MoMnIr6 [P-6m2] was studied in r2SCAN+rVV10 (remark: not the ground state), where its density of states N(E) averaged over approximately E<sub>F</sub> ± 0.2 eV equals 0.716 states/eV per atom, its spin polarisation of the electronic states near the Fermi level equals 45.68 % and its highest spin moment of any atom equals 3.522 μB.

Within optB86b-vdW+SOC, SnIrCoMg [F-43m] (on the lattice of MgRuIrSn) is found to have a density of states N(E) averaged over approximately E<sub>F</sub> ± 0.2 eV of 0.495 states/eV per atom, a highest spin moment of any atom of 0.439 μB and a maximum on-site orbital magnetic moment (absolute value) of 0.011 μB.

Within WC, Ir2Rh3Ag [P3m1] (on the lattice of Ir2Co3Ag) is found to have a density of states N(E) averaged over approximately E<sub>F</sub> ± 0.2 eV of 1.041 states/eV per atom.

GaIr<sub>3</sub>La<sub>2</sub>Si<sub>4</sub> [P-4m2] (at 1.5 GPa) was studied in LDA, where its density of states N(E) averaged over approximately E<sub>F</sub> ± 0.2 eV equals 0.651 states/eV per atom.

Within r²SCAN, D019 GaMn<sub>3</sub> [P6<sub>3</sub>/mmc] is found to have a density of states N(E) averaged over approximately E<sub>F</sub> ± 0.2 eV of 0.866 states/eV per atom, a spin polarisation of the electronic states near the Fermi level of -50.03 %, a Hill-averaged shear modulus G<sub>H</sub> of 61.93 GPa, a Young's modulus (Voigt–Reuss–Hill average) of 133.8 GPa, an elastic stiffness c11 of 125.7 GPa and an elastic stiffness c12 of 12.60 GPa.

CaInF6 [Fm-3m] (+1.5% biaxial strain in the (001) plane) was studied in GGA-PBEsol (remark: doubtful: the average over energy may be far from the value at the Fermi level itself, and can even change the other way), where its density of states N(E) averaged over approximately E<sub>F</sub> ± 0.2 eV equals 1.705 states/eV per atom.

Ta3Re4Si [Pmmm] was studied in LDA, where its density of states N(E) averaged over approximately E<sub>F</sub> ± 0.2 eV equals 0.525 states/eV per atom.

Pd<sub>3</sub>Rh<sub>2</sub> [R-3m] was studied in WC, where its density of states N(E) averaged over approximately E<sub>F</sub> ± 0.2 eV equals 1.759 states/eV per atom.

PdB2SiO6 [R-3] was studied in MS-PBEl (remark: doubtful: a missing or small moment may come from starting with too little spin, or none), where its density of states N(E) averaged over approximately E<sub>F</sub> ± 0.2 eV equals 0.989 states/eV per atom.

4H hexagonal Ag (-1% uniaxial strain along [11-20]) was studied in r²SCAN, where its density of states N(E) averaged over approximately E<sub>F</sub> ± 0.2 eV equals 0.263 states/eV per atom, its mean Fermi velocity ⟨v<sub>F</sub>⟩ equals 14.42 10⁵ m/s, its energy relative to the unstrained structure equals 0.260 meV per atom and its applied uniaxial stress (σ > 0 for tension) equals -0.841 GPa.

TiNi2Ga [P4/mmm] was studied in LAK, where its density of states N(E) averaged over approximately E<sub>F</sub> ± 0.2 eV equals 0.718 states/eV per atom and its mean Fermi velocity ⟨v<sub>F</sub>⟩ equals 2.907 10⁵ m/s.

Within GGA-PBEsol, AlNb<sub>2</sub>C [P6<sub>3</sub>/mmc] (on the lattice of Zr2AlC) is found to have a density of states N(E) averaged over approximately E<sub>F</sub> ± 0.2 eV of 0.479 states/eV per atom, a Hill-averaged shear modulus G<sub>H</sub> of 76.98 GPa, a Young's modulus (Voigt–Reuss–Hill average) of 169.5 GPa, an elastic stiffness c11 of 181.1 GPa, an elastic stiffness c12 of 12.17 GPa and an elastic stiffness c13 of 28.00 GPa. When unstrained AlNb2C (P63/mmc) is measured, the shear modulus is 117 GPa (polycrystal, ultrasonic speeds of sound) and the Young's modulus is 286 GPa.

Within GGA-PBEsol, Co<sub>3</sub>CrV<sub>4</sub> [P4/mmm] (+1% biaxial strain in the (001) plane) is found to have a density of states N(E) averaged over approximately E<sub>F</sub> ± 0.2 eV of 1.007 states/eV per atom, a spin polarisation of the electronic states near the Fermi level of 51.02 %, a highest spin moment of any atom of 1.195 μB, an energy relative to the unstrained structure of 2.212 meV per atom and an avg. in-plane stress (+ = tension) of 3.083 GPa.

rock-salt ScN [Fm-3m] (-0.75% biaxial strain in the (110) plane) was studied in LDA, where its density of states N(E) averaged over approximately E<sub>F</sub> ± 0.2 eV equals 0.035 states/eV per atom, its energy relative to the unstrained structure equals 2.053 meV per atom and its avg. in-plane stress (+ = tension) equals -3.989 GPa.

Within optB86b-vdW, A15 V<sub>3</sub>Si [Pm-3n] (+0.75% uniaxial strain along [111]) is found to have a density of states N(E) averaged over approximately E<sub>F</sub> ± 0.2 eV of 1.551 states/eV per atom.

Within r²SCAN, Ag<sub>2</sub>Ta [P6<sub>4</sub>22] is found to have a density of states N(E) averaged over approximately E<sub>F</sub> ± 0.2 eV of 0.555 states/eV per atom.

NiLuSi [I4<sub>1</sub>md] was studied in OFR2, where its density of states N(E) averaged over approximately E<sub>F</sub> ± 0.2 eV equals 0.621 states/eV per atom.

Within r²SCAN, Nb2Mo5 [I4/mmm] (+0.8% uniaxial strain along [110]) is found to have a density of states N(E) averaged over approximately E<sub>F</sub> ± 0.2 eV of 0.508 states/eV per atom, an energy relative to the unstrained structure of 0.758 meV per atom and an applied uniaxial stress (σ > 0 for tension) of 1.836 GPa.

Within GGA-PBEsol, Pt<sub>3</sub>Mg<sub>2</sub>Si [R-3m] is found to have a density of states N(E) averaged over approximately E<sub>F</sub> ± 0.2 eV of 0.243 states/eV per atom.

Within LDA, V5Al2C3 [R-3m] is found to have a density of states N(E) averaged over approximately E<sub>F</sub> ± 0.2 eV of 0.518 states/eV per atom.

Within r²SCAN, Co<sub>3</sub>ZrHf<sub>2</sub> [P4/mmm] is found to have a density of states N(E) averaged over approximately E<sub>F</sub> ± 0.2 eV of 0.446 states/eV per atom, a spin polarisation of the electronic states near the Fermi level of 59.95 % and a highest spin moment of any atom of 1.456 μB.

Within GGA-PBEsol, L12 Ru<sub>3</sub>Nb [Pm-3m] is found to have a density of states N(E) averaged over approximately E<sub>F</sub> ± 0.2 eV of 1.108 states/eV per atom, a mean Fermi velocity ⟨v<sub>F</sub>⟩ of 4.838 10⁵ m/s, a Hill-averaged shear modulus G<sub>H</sub> of 147.6 GPa, a Young's modulus (Voigt–Reuss–Hill average) of 379.8 GPa, an elastic stiffness c11 of 434.7 GPa and an elastic stiffness c12 of 227.4 GPa.

Al<sub>2</sub>CoRh<sub>2</sub>MnTi<sub>2</sub> [P-4m2] was studied in LDA, where its density of states N(E) averaged over approximately E<sub>F</sub> ± 0.2 eV equals 0.347 states/eV per atom.

Within GGA-PBEsol, AlB2 [P6/mmm] (+3% uniaxial strain along [11-20], other dimensions held) is found to have a density of states N(E) averaged over approximately E<sub>F</sub> ± 0.2 eV of 0.124 states/eV per atom, an energy relative to the unstrained structure of 13.05 meV per atom and an applied uniaxial stress (σ > 0 for tension) of 16.19 GPa.